rucklidgeite (PbBi2Te4) by r²SCAN+rVV10 → V/N 34.6 Å3/atom
monoclinic LaBiO4 (lanthanum bismuth oxide) (space group P2_1/c, monoclinic) by r²SCAN → V/N 14.9 Å3/atom
triclinic Bi3NbO7 (bismuth niobium oxide) (space group P-1, triclinic) by r²SCAN → V/N 14.9 Å3/atom
rhombohedral SrGe(BO3)2 (space group R-3, rhombohedral) by r²SCAN → V/N 10.8 Å3/atom
cubic NaH (sodium hydride) (space group Fm-3m, cubic) by r²SCAN → V/N 13.8 Å3/atom [lab value: volume = 14.53 Å³/atom (diffraction)]
CdCl2-type NiCl2 by r²SCAN+U+rVV10 → V/N 19.9 Å3/atom [lab value: volume = 20.31 Å³/atom (diffraction)]
monoclinic InTeSe3 (space group P2_1/m, monoclinic) by r²SCAN+rVV10 → V/N 27.9 Å3/atom
monoclinic CuPdP2O7 (space group C2/c, monoclinic) by r²SCAN → V/N 12.2 Å3/atom
triclinic Ag3(AsF6)F6 (space group P-1, triclinic) by r²SCAN → V/N 14.1 Å3/atom
lucabindiite (KAs4O6Cl) by r²SCAN+rVV10 → V/N 17.3 Å3/atom [lab value: volume = 17.68 Å³/atom (diffraction)]
monoclinic Zn2Ni3O8 (zinc nickel oxide) (space group C2/m, monoclinic) by r²SCAN+U → V/N 9.7 Å3/atom
monoclinic BAsO3 (space group P2_1/c, monoclinic) by r²SCAN+rVV10 → V/N 12.5 Å3/atom